HISS gives TbNaO2 (space group I41/amd) a cell volume per atom of 13.8 Å³ per atom. r2SCAN meta-GGA gives HfSe2 (space group P21/c) a cell volume per atom of 23.3 Å³ per atom. r2SCAN meta-GGA gives Lu2AuO2 (space group I4/mmm) a cell volume per atom of 16.6 Å³ per atom. DFT (PBEsol) predicts that Mo2W (space group Fd-3m) has a cell volume per atom of 15.9 Å³ per atom. HISS predicts that ordered Ti3In0.5Ga0.5 (space group P-6m2) has a cell volume per atom of 16.9 Å³ per atom. DFT (PBEsol) gives K2NiF4-type C2S (+2% equibiaxial strain in (100)) a cell volume per atom of 10.8 Å³ per atom. In the lab, unstrained Ca2SiO4 (P21/c) shows a volume of 12.24 Å³/atom (diffraction). r2SCAN meta-GGA predicts that Ca2Rb2H4ClF (space group I4/mmm) has a cell volume per atom of 20.3 Å³ per atom. DFT (PBEsol) gives Ir5RhSi4 (space group C2/m) a cell volume per atom of 13.9 Å³ per atom. DFT (PBEsol) gives LiSbSe2 (space group R-3m) a cell volume per atom of 22.4 Å³ per atom. PET-MAD-S 1.6 (machine-learned potential) gives NiAs-type ScTe (space group P63/mmc) a cell volume per atom of 25.8 Å³ per atom. optB88-vdW gives ZnZr2 (space group I4/mmm) a cell volume per atom of 20.5 Å³ per atom. DFT (PBEsol) gives ordered AlP0.8Sb0.2 (space group I-4) a cell volume per atom of 21.9 Å³ per atom.